Computed values

PBE+D3 predicts that a P_O center (site 3 of 3) in GeSn3O8 (space group #71) (1 in 16) has a total spin magnetic moment of the cell of 1 μB and a maximum atom-resolved spin moment of 0.870 μB.
SevenNet-0 (machine-learned potential) predicts that Sc2GaN3(10-10) surface (space group #164) (10.8 Å film) has a γ_surf of 2.30 J/m2.
PET-OMat-S+D3(BJ) (machine-learned potential) predicts that In4AsSbP2 (space group #38) has an E_form of -0.11 eV/atom.
Experiment gives bulk MgSiAs2 (I-42d) a band gap of 1.83 eV. LDA gives the (110) surface of chalcopyrite MgSiAs2 (space group I-42d) (10.5 Å film) a calculated Eg^dir of 0.909 eV.
r2SCAN+rVV10 predicts that the (100) surface of epsilon-Cu3Sn (space group Pmmn) (8.5 Å film) has a DOS within ~0.2 eV of EF of 0.315 states/eV per atom.
rev-vdW-DF2 gives the (11-20) surface of ScInAlN3 (space group P3m1) (9.4 Å film) (remark: doubtful: it includes the strain energy of another functional's geometry) a γ_surf of 2.20 J/m2.
LDA predicts that MnZn(110) surface (space group #221) (12.7 Å film) (remark: not the ground state) has a net magnetization of 1.42 Bohr magnetons per atom.
vdW-DF2 predicts that the (001) surface of Ni3Al4 (space group C2/m) (13.6 Å film) (remark: doubtful) has a DOS within ~0.2 eV of EF of 0.490 states/eV per atom.